Calculated properties

We ran PBEsol+D3 on BiAlF6 (space group R-3) (at 16 GPa) and found that its volume is 10.7 Å³/atom. When MgY3GaSi (space group I4/mmm) is calculated with r2SCAN, the volume is 23.8 Å³/atom. We ran PET-MAD-S 1.6 (machine-learned potential) on HfTiO4 (space group I4_1md) and found that its volume is 11.5 Å³/atom. We ran r²SCAN+D4 on Sr2CaB2O6 (space group C2/m) and found that its volume is 12.4 Å³/atom. When Sc3AlN4 (space group I4/mmm) (-1% biaxial strain in the (001) plane) is calculated with PBEsol, the volume is 10.4 Å³/atom. We ran PBEsol on WV5N3 (space group P3m1) and found that its volume is 10.6 Å³/atom. When Pb3CdTe4 (space group Pmmm) is calculated with BEEF-vdW, the volume is 34.9 Å³/atom. When Ge is calculated with GFN1-xTB (tight binding), the volume is 24.4 Å³/atom. In experiments on it, the volume is 22.63 Å³/atom (298 K, diffraction).